Calculated properties

CaZn₂Ga₃ [#191], Au(Zn), 1/12 substitution | r2SCAN+SOC | mean density of states in a window of roughly ±0.4 eV centred on E_F: 0.313 states/eV per atom
Ni5Cu3 [R-3m] | r²SCAN | mean density of states in a window of roughly ±0.4 eV centred on E_F: 0.951 states/eV per atom | DOS spin polarization near E_F: -60.31 % | highest spin moment of any atom: 0.591 μ_B
delafossite PdCoO₂ [#166] | SCAN | mean density of states in a window of roughly ±0.4 eV centred on E_F: 0.158 states/eV per atom
Ta₂Mo₄C₃ [#12], neutral Moᵢ, simulation box of 27 atoms | r²SCAN | mean density of states in a window of roughly ±0.4 eV centred on E_F: 0.467 states/eV per atom
Ba₃CaRu₂O₉ [#164] | optB88-vdW+U | mean density of states in a window of roughly ±0.4 eV centred on E_F: 0.619 states/eV per atom
Fe₇Ir [#139], neutral Va(Fe) (site 3 of 3), simulation box of 32 atoms | GGA-PBEsol | mean density of states in a window of roughly ±0.4 eV centred on E_F: 0.995 states/eV per atom | DOS spin polarization near E_F: 13.41 % | net spin magnetic moment per cell: 65.72 μ_B | highest spin moment of any atom: 2.489 μ_B
Ag6ZnGa [P4/mmm], neutral H interstitial, 32-atom cell | GGA-PBEsol | mean density of states in a window of roughly ±0.4 eV centred on E_F: 0.272 states/eV per atom
Pb₂Sn₃HgTe₆ [#2], neutral Va(Te) (next to 2 Hg, 1 Pb and 3 Sn), simulation box of 36 atoms | HSE | mean density of states in a window of roughly ±0.4 eV centred on E_F: 0.232 states/eV per atom
Y₄Hf₂As₅P [#8] | DFT-LDA | mean density of states in a window of roughly ±0.4 eV centred on E_F: 0.293 states/eV per atom
MgPt₂Si₂ [#12] | HSE03 | mean density of states in a window of roughly ±0.4 eV centred on E_F: 0.240 states/eV per atom
D022 tantalum trialuminide, substitutional vanadium impurity at the Ta site, 1/9 substitution | optB88-vdW | mean density of states in a window of roughly ±0.4 eV centred on E_F: 0.195 states/eV per atom
Pt9Sn2Bi [P4/mmm], neutral Sn-on-Pt antisite (site 3 of 4), 24-atom cell | HSE | mean density of states in a window of roughly ±0.4 eV centred on E_F: 0.478 states/eV per atom
NbPt₆In [#123], Ta(Nb), 1/4 substitution | rev-vdW-DF2 | mean density of states in a window of roughly ±0.4 eV centred on E_F: 0.385 states/eV per atom
Ru₂Co₃ [#156], Pd(Co) (site 4 of 6), doped with 5.56% palladium | GGA-PBEsol | mean density of states in a window of roughly ±0.4 eV centred on E_F: 1.042 states/eV per atom | DOS spin polarization near E_F: -19.61 % | net spin magnetic moment per cell: 24.78 μ_B | highest spin moment of any atom: 1.741 μ_B
Ta₃Ru [#223], Pd(Ru), 1/8 substitution | N12-SX | mean density of states in a window of roughly ±0.4 eV centred on E_F: 0.412 states/eV per atom
cupric sulfate [#112] | GGA-PBEsol | mean density of states in a window of roughly ±0.4 eV centred on E_F: 0.497 states/eV per atom | DOS spin polarization near E_F: -53.58 % | highest spin moment of any atom: 0.583 μ_B [measured: CuSO4 (Pnma): ordered moment 1 μB (for Cu, roughly, by neutron diffraction)]
Ti₅Te₄ [#87], Pt(Ti) (12-fold site), 1/15 substitution | HSEsol | mean density of states in a window of roughly ±0.4 eV centred on E_F: 0.539 states/eV per atom
YIr₃ [#12] | r²SCAN | mean density of states in a window of roughly ±0.4 eV centred on E_F: 0.831 states/eV per atom
GaSn₇Si₆Ge₁₀ [#1], intermediate pair | AM05 (remark: doubtful) | mean density of states in a window of roughly ±0.4 eV centred on E_F: 0.123 states/eV per atom
Zr₄Co₇Ge₆ [#229], Pb(Ge), 1/12 substitution | HSE | mean density of states in a window of roughly ±0.4 eV centred on E_F: 0.412 states/eV per atom
trisilver arsenate [#218], W(As), 1/4 substitution | r²SCAN | mean density of states in a window of roughly ±0.4 eV centred on E_F: 0.052 states/eV per atom
In4Bi3 [R-3], neutral C interstitial, 28-atom cell | r²SCAN | mean density of states in a window of roughly ±0.4 eV centred on E_F: 0.431 states/eV per atom
Fe7InN2 [Fm-3m], Ga substituting for In, 1 in 4 | r²SCAN | mean density of states in a window of roughly ±0.4 eV centred on E_F: 0.677 states/eV per atom | DOS spin polarization near E_F: -72.75 % | net spin magnetic moment per cell: 69.62 μ_B | highest spin moment of any atom: 3.171 μ_B
CaNb₂Ru₃ [#123], Zr(Nb), 1/8 substitution | r2SCAN+rVV10 | mean density of states in a window of roughly ±0.4 eV centred on E_F: 0.421 states/eV per atom